Calculated properties

Task: estimate the HSE result for ilmenite-type MgGeO3 (space group R-3) (-0.5% uniaxial strain along [0001]).
Answer: calculated band gap 6.0 eV
Experimentally, unstrained MgGeO3 (Pbca) has an optical gap of 5.68 eV (polycrystal, 295 K, diffuse reflectance).

Task: estimate the GGA-PBEsol result for Zr3O (space group P6322).
Answer: calculated band gap 0.0 eV

Q: What does PET-OMat-S (machine-learned potential) give for TiV4W (space group F-43m)?
A: The VRH shear modulus G is 46.03 GPa, the E_VRH is 127.3 GPa, the elastic tensor component C11 is 244.5 GPa, the elastic tensor component C12 is 148.0 GPa, the elastic tensor component C44 is 44.62 GPa and the Poisson's ratio (Voigt–Reuss–Hill average) is 0.382.

Q: What does GGA-PBEsol give for Fe3CoMn2 (space group C2/m) (+1.6% equibiaxial strain in (001)) (remark: doubtful)?
A: The electronic density of states near the Fermi level (within about 0.2 eV) is 1.228 states/eV per atom, the electron spin polarization in an energy window around EF is 2.81 %, the highest spin magnetic moment among all atomic sites is 1.686 Bohr magnetons, the ΔE vs. the undeformed cell is 5.835 meV/atom and the mean in-plane normal stress in the tension-positive convention is 5.614 GPa.

Q: What does DFT-LDA give for α-CF4 (at 1 GPa)?
A: The calculated Eg^dir is 9.317 eV.

Q: What does SevenNet-0 (machine-learned potential) give for HfTaS2Te2 (space group P3m1) (remark: doubtful: it includes the strain energy of another functional's geometry)?
A: The enthalpy of formation is -0.9 eV/atom.

Task: estimate the MACE-MPA-0 (machine-learned potential) result for Co5Ge (space group P-3m1).
Answer: enthalpy of formation 0.0 eV/atom

Q: What does GW (G₀W₀@PBEsol) give for Mg2SnCdSe4 (space group C2/m) (+0.75% biaxial strain in the (010) plane)?
A: The calculated band gap is 0.7 eV.